Simulation summary

compound  space group  measured  functional  volume [Å³/atom]
ThCu2Zn9  I41/amd, tetragonal  -  r2SCAN  15.0
Cs4BaCl6  R-3c, rhombohedral  -  r2SCAN  40.3
LiPt  Cmcm, orthorhombic  LiPt (P-6m2): volume = 13.62 Å³/atom (diffraction)  r2SCAN  15.0
Mn8Co13Sb8  F-43m, cubic  -  r2SCAN  14.3
Hf2RuTl2  I4/mmm, tetragonal  -  r2SCAN  21.5
zircon-type LaVO4  -  LaVO4 (P21/c): volume = 13.90 Å³/atom (293 K, diffraction)  PBE0  15.1
Sc2Co21B6  Fm-3m  -  r2SCAN  10.1
Sc6MoO12  R-3, rhombohedral  -  r2SCAN  11.3
MgTe2O5  Pbcn, orthorhombic  volume = 14.44 Å³/atom (295 K, diffraction)  r2SCAN  14.6
Cd16Be3SnS20  I-4  -  r²SCANh  23.5
K2YNi4Ge4  I4/mmm, tetragonal  -  r²SCAN+rVV10  21.7
LiMg3IrPtGa2  P-3m1  -  r²SCAN+rVV10  16.8
Ca4P2O  I-42d, tetragonal  -  r²SCAN+rVV10  22.2
SrMgCdP2  P21/c  -  r2SCAN  23.5
chalcopyrite AgAlSe2  I-42d  volume = 23.83 Å³/atom (diffraction)  r²SCAN+rVV10  24.3
2H-NbS2  -  -  optB86b-vdW  19.0